compound; space group; system; theory; remark; result; lab value
SnS2; -; sheet, two layers, turned 180°, S over S; PBE+D3(BJ); -; electron affinity 5.27 eV; -
Ti₂MoWSe₈; P-6m2, hexagonal; 1 + 1 superlattice; rev-vdW-DF2; -; E_form -0.81 eV atom⁻¹; -
BaAgBi; P63/mmc; -; DFT (PBEsol); -; V/N 32.0 A^3/atom; volume = 32.17 Å³/atom (293 K, diffraction)
BiSbSe₂Te; -; 2D sheet, two layers, turned 180°, Se over Sb; DFT-LDA; -; theoretical VBM–CBM gap 0.52 eV; -
A-type scandium oxide; -; -; DFT (PBEsol); -; me* 0.92 mₑ; -
AgAuCuIn; Pmm2; 1 + 1 superlattice; DFT (r2SCAN); -; average distance from Au to its 12 nearest neighbors 2.889 Å; -
KNaLi₂Cl₂I₂; R3m, rhombohedral; 1 + 1 superlattice; DFT-LDA; -; theoretical VBM–CBM gap 3.10 eV; -
TaNbMo2S8; Pm; 1 + 1 superlattice; r2SCAN+D3(BJ); -; "average distance from Nb to its 6 nearest neighbors 2.450 Å; average distance from Ta to its 6 nearest neighbors 2.444 Å"; -
Ga₂InN₃; P3m1, trigonal; -; DFT (PBE); doubtful: the gap is so narrow that the bands may be inverted; harmonic mean of the directional hole effective masses 0.145 mₑ; -
diamond-cubic Ge; Fd-3m; -; GFN1-xTB (tight binding); -; V/N 24.4 A^3/atom; volume = 22.63 Å³/atom (diffraction)
NiWNb₂Mo₄; P4/mmm, tetragonal; 1 + 1 superlattice; PET-OMat-S (machine-learned potential); -; "G_VRH 75.42 GPa; Young's modulus (Voigt–Reuss–Hill average) 202.7 GPa"; -
Pb3CdTe4; C2/m; -; DFT (r2SCAN); -; "unit-cell parameter a 15.04 Å; lattice parameter b 4.543 Å; lattice parameter c 7.876 Å; calculated density 7.793 g/cm3; average nearest-neighbor distance 3.145 Å; angle between the a and c axes of the conventional cell 99.86 °"; -
AsSI; Pnma; -; WC; doubtful: it includes the strain energy of another functional's geometry; E_form -0.28 eV atom⁻¹; -
InGaS2; -; sheet, two layers, parallel, S over Ga; HSE06@PBE; doubtful; electron affinity 3.96 eV; -
zinc-blende AlP; F-43m; -; DFT (PBE); -; me* 0.33 mₑ; -
Mg2Zn2SSeTe2; P4mm; 1 + 1 superlattice; DFT-LDA; -; DOS within ~0.4 eV of EF 0.137 states/eV per atom; -